Computed values

## Ca₃MgZn₆N₆F₂ (R3m)
DFT-r2SCAN results
modulus of rigidity (G): 64 GPa
Young modulus: 161 GPa

## LaNi₁₂ intermetallic (I4/mmm)
DFT-r2SCAN results
modulus of rigidity (G): 67 GPa
Young modulus: 176 GPa

## KBa5Ru2H12OF (P4/m)
DFT-r2SCAN results
modulus of rigidity (G): 27 GPa
Young modulus: 69 GPa

## KNa₂CaFe₂(PO₄)₃ (C2/c)
r2SCAN+U results
modulus of rigidity (G): 38 GPa
Young modulus: 101 GPa

## aluminum antimonide (P4̄2₁m)
r2SCAN+rVV10 results
modulus of rigidity (G): 25 GPa
Young modulus: 64 GPa
experiment: AlSb (F-43m): shear modulus 31.9 GPa; AlSb (zincblende, F-43m): Young's modulus 79.4 GPa (isotropic polycrystal average)

## lead dysprosium oxide (Pb₂Dy₂O₇) (Fd3̄m)
DFT-r2SCAN results
modulus of rigidity (G): 81 GPa
Young modulus: 207 GPa

## mercury polonide (Pnnm)
r2SCAN+rVV10 results
modulus of rigidity (G): 8 GPa
Young modulus: 21 GPa

## K₃Bi₃Ti₄V₂O₁₈ (P2)
DFT-r2SCAN results
modulus of rigidity (G): 41 GPa
Young modulus: 102 GPa

## calcium monocarbide (C2/c)
DFT-r2SCAN results
modulus of rigidity (G): 14 GPa
Young modulus: 38 GPa

## Ga₇BN₈ (Cm)
DFT-r2SCAN results
modulus of rigidity (G): 123 GPa
Young modulus: 309 GPa

## ordered Ba₀.₂₅Ca₀.₇₅Se (R3̄m)
r2SCAN+rVV10 results
modulus of rigidity (G): 32 GPa
Young modulus: 79 GPa

## magnesium mercury zinc antimonide (Mg₂HgZnSb₄) (Pc)
DFT-r2SCAN results
modulus of rigidity (G): 21 GPa
Young modulus: 53 GPa

## indium tin arsenide (InSn₃As) (Cc)
r2SCAN+rVV10 results
modulus of rigidity (G): 25 GPa
Young modulus: 63 GPa

## scandium hafnium telluride (ScHfTe₃) (R3̄)
DFT-r2SCAN results
modulus of rigidity (G): 31 GPa
Young modulus: 76 GPa

## Li₄Zn₂P₂S (P3̄m1)
r2SCAN+D4 results
modulus of rigidity (G): 44 GPa
Young modulus: 105 GPa

## BaPTe₃ (P2₁/c)
DFT-r2SCAN results
modulus of rigidity (G): 8 GPa
Young modulus: 22 GPa

## YTaRu₃OsSn₂ (Pmm2)
DFT-r2SCAN results
modulus of rigidity (G): 111 GPa
Young modulus: 282 GPa

## tantalum gallium carbide (Ta₄GaC₄) (I4/m)
DFT-PBEsol results
modulus of rigidity (G): 59 GPa
Young modulus: 162 GPa

## barium palladium sulfide (Ba₅Pd₄S) (P4̄m2)
DFT-r2SCAN results
modulus of rigidity (G): 17 GPa
Young modulus: 43 GPa

## manganese iron aluminum nitride (MnFeAl₄N₆) (R3m)
DFT-r2SCAN results
modulus of rigidity (G): 95 GPa
Young modulus: 245 GPa

## LaGaN2 (Pna21)
DFT-r2SCAN results
modulus of rigidity (G): 34 GPa
Young modulus: 92 GPa

## Re₄Al₃ intermetallic (I4/mmm)
DFT-r2SCAN results
modulus of rigidity (G): 153 GPa
Young modulus: 382 GPa

## NbVTcRu intermetallic (F4̄3m)
DFT-PBEsol results
modulus of rigidity (G): 101 GPa
Young modulus: 270 GPa

## copper silver phosphide (CuAgP₄) (P2₁/c)
DFT-r2SCAN results
modulus of rigidity (G): 44 GPa
Young modulus: 114 GPa